compound; symmetry; system; experiment; theory; remark; result
Sr2PdAl; R3m; -; -; AM05; -; "density of electronic states g(E) within roughly 0.2 eV on either side of the Fermi level 0.816 states/eV per atom; ⟨vF⟩ 4.113 10⁵ m/s"
AuIr₂LiO₆; R3; -; -; DFT (PBEsol); -; density of electronic states g(E) within roughly 0.2 eV on either side of the Fermi level 0.621 states/eV per atom
AlCo₃Rh₃Ta; Amm2; +2.25% shear strain between [001] and [010]; -; DFT (LDA); -; density of electronic states g(E) within roughly 0.2 eV on either side of the Fermi level 0.994 states/eV per atom
Sc₄Sb₂PTe; P4/mmm; -; -; DFT (PBEsol); -; "density of electronic states g(E) within roughly 0.2 eV on either side of the Fermi level 0.275 states/eV per atom; modulus of rigidity (Hill average) 44.92 GPa; modulus of elasticity (Hill average) 113.2 GPa; c11 184.4 GPa; c12 25.56 GPa; c13 26.27 GPa"
Ni₄HfS₄; I-42m; -; -; TASK; -; density of electronic states g(E) within roughly 0.2 eV on either side of the Fermi level 0.813 states/eV per atom
TiErSi; P4/nmm; +1.6% biaxial strain in the (110) plane; unstrained TiErSi (P4/nmm): ordered moment 8.4 μB (for Er, 2 K, neutron powder diffraction); HSEsol; -; "density of electronic states g(E) within roughly 0.2 eV on either side of the Fermi level 0.444 states/eV per atom; near-EF spin polarization 47.79 %; highest spin moment of any atom 3.117 μ_B"
SnU; R-3m; +2.4% uniaxial strain along [0001]; -; PBEsol+SOC; -; "density of electronic states g(E) within roughly 0.2 eV on either side of the Fermi level 2.356 states/eV per atom; highest spin moment of any atom 1.667 μ_B; largest orbital moment magnitude on any atom 0.790 μ_B"
CdPI; Cmcm; -; -; r²SCAN+D3(BJ); -; "density of electronic states g(E) within roughly 0.2 eV on either side of the Fermi level 0.158 states/eV per atom; modulus of rigidity (Hill average) 9.87 GPa; modulus of elasticity (Hill average) 25.93 GPa; ν (Hill average) 0.314"
Pt₂Co₅; C2/m; -; -; DFT (r2SCAN); -; "density of electronic states g(E) within roughly 0.2 eV on either side of the Fermi level 0.831 states/eV per atom; near-EF spin polarization -68.07 %; highest spin moment of any atom 1.983 μ_B"
Mn₆CN₂; P-31m; at 15 GPa; -; DFT (LDA); doubtful: it relaxed to a cell whose proportions differ from the given one's by over 8%; "density of electronic states g(E) within roughly 0.2 eV on either side of the Fermi level 1.038 states/eV per atom; highest spin moment of any atom 0.000 μ_B"
TaNi7; Fm-3m; -; -; DFT (PBEsol); -; "density of electronic states g(E) within roughly 0.2 eV on either side of the Fermi level 1.273 states/eV per atom; near-EF spin polarization -26.23 %; highest spin moment of any atom 0.369 μ_B"
PtNi8; I4/mmm; -; -; hybrid DFT (HSE06); -; "density of electronic states g(E) within roughly 0.2 eV on either side of the Fermi level 0.323 states/eV per atom; near-EF spin polarization -33.92 %; highest spin moment of any atom 1.092 μ_B"
Cd₂Au₂La; I4/mmm; on the lattice of LaAu2Zn2; -; DFT (r2SCAN); -; "density of electronic states g(E) within roughly 0.2 eV on either side of the Fermi level 0.541 states/eV per atom; modulus of rigidity (Hill average) 16.67 GPa; modulus of elasticity (Hill average) 48.17 GPa; c11 141.1 GPa; c12 136.6 GPa; c13 146.5 GPa"
GaCoRuTa; F-43m; -2% biaxial strain in the (111) plane; -; LDA (VWN); -; "density of electronic states g(E) within roughly 0.2 eV on either side of the Fermi level 0.751 states/eV per atom; ⟨vF⟩ 2.431 10⁵ m/s; near-EF spin polarization 19.26 %; highest spin moment of any atom 0.501 μ_B"
Co5Au; Cmmm; -; -; DFT (PBEsol); -; "density of electronic states g(E) within roughly 0.2 eV on either side of the Fermi level 1.065 states/eV per atom; near-EF spin polarization -72.39 %; highest spin moment of any atom 1.636 μ_B"
Al₃Ag₄; I4mm; +1.2% biaxial strain in the (001) plane; -; DFT (r2SCAN); doubtful; density of electronic states g(E) within roughly 0.2 eV on either side of the Fermi level 0.394 states/eV per atom
AlRhSr₂; R3m; -; -; DFT (LDA); -; "density of electronic states g(E) within roughly 0.2 eV on either side of the Fermi level 0.693 states/eV per atom; ⟨vF⟩ 3.824 10⁵ m/s; modulus of rigidity (Hill average) 5.61 GPa; modulus of elasticity (Hill average) 15.94 GPa; c11 64.84 GPa; c12 48.63 GPa"
Ga₂Mn₃Si; Cmmm; on the lattice of Mn3Al2Si; -; DFT (r2SCAN); -; "density of electronic states g(E) within roughly 0.2 eV on either side of the Fermi level 0.422 states/eV per atom; near-EF spin polarization -19.94 %; modulus of rigidity (Hill average) 77.66 GPa; modulus of elasticity (Hill average) 195.3 GPa; highest spin moment of any atom 2.751 μ_B; ν (Hill average) 0.257"
MgScBi; P4/nmm; -; -; DFT (LDA); -; density of electronic states g(E) within roughly 0.2 eV on either side of the Fermi level 0.885 states/eV per atom
Ti₂Ca₂As₂OCl₂; I4/mmm; +1.5% biaxial strain in the (001) plane, other dimensions held; -; DFT (PBEsol); -; "density of electronic states g(E) within roughly 0.2 eV on either side of the Fermi level 0.512 states/eV per atom; highest spin moment of any atom 0.001 μ_B; strain energy 5.740 meV/atom; average in-plane stress (σxx + σyy)/2 (tensile > 0) 3.296 GPa"
Nb5Ag3; Cmm2; -; -; DFT (PBEsol); -; density of electronic states g(E) within roughly 0.2 eV on either side of the Fermi level 0.797 states/eV per atom
Sn₃SiC; Ima2; at 1 GPa; -; DFT (LDA); doubtful; density of electronic states g(E) within roughly 0.2 eV on either side of the Fermi level 0.297 states/eV per atom
AuCaAs; P-6m2; -; -; hybrid DFT (HSE06); -; "density of electronic states g(E) within roughly 0.2 eV on either side of the Fermi level 0.177 states/eV per atom; ⟨vF⟩ 5.778 10⁵ m/s"
CuRu₂Ti₃; P4/mmm; +1.6% uniaxial strain along [001]; -; DFT (PBEsol); -; "density of electronic states g(E) within roughly 0.2 eV on either side of the Fermi level 0.698 states/eV per atom; strain energy 1.569 meV/atom; uniaxial stress (tension positive) 2.590 GPa"
C15 Rh₂Eu; -; -3.6% biaxial strain in the (001) plane, other dimensions held; -; hybrid DFT (HSE06); -; "density of electronic states g(E) within roughly 0.2 eV on either side of the Fermi level 0.532 states/eV per atom; near-EF spin polarization 35.30 %; highest spin moment of any atom 6.908 μ_B"
MnAl6Ge2; P-62m; -; -; DFT (r2SCAN); -; density of electronic states g(E) within roughly 0.2 eV on either side of the Fermi level 0.291 states/eV per atom
Sn₃GaMg₄Ba₂; P-4m2; +0.5% uniaxial strain along [001]; -; DFT (r2SCAN); -; "density of electronic states g(E) within roughly 0.2 eV on either side of the Fermi level 0.353 states/eV per atom; strain energy 0.040 meV/atom; uniaxial stress (tension positive) 0.275 GPa"
Pb₃Ag₇; C2/m; at 5 GPa; -; hybrid DFT (HSE06); -; density of electronic states g(E) within roughly 0.2 eV on either side of the Fermi level 0.266 states/eV per atom
CuIr₄Ti; F-43m; -; -; hybrid DFT (HSE06); -; density of electronic states g(E) within roughly 0.2 eV on either side of the Fermi level 0.779 states/eV per atom
V5Cr3; P4/mmm; -; -; mBEEF; -; density of electronic states g(E) within roughly 0.2 eV on either side of the Fermi level 1.145 states/eV per atom
Mn₂Se₃; R-3; -; -; vdW-DF-C09; -; "density of electronic states g(E) within roughly 0.2 eV on either side of the Fermi level 0.638 states/eV per atom; highest spin moment of any atom 2.754 μ_B"
HfGe; Immm; on the lattice of TaGe; -; BLYP; -; "density of electronic states g(E) within roughly 0.2 eV on either side of the Fermi level 0.916 states/eV per atom; ⟨vF⟩ 3.673 10⁵ m/s"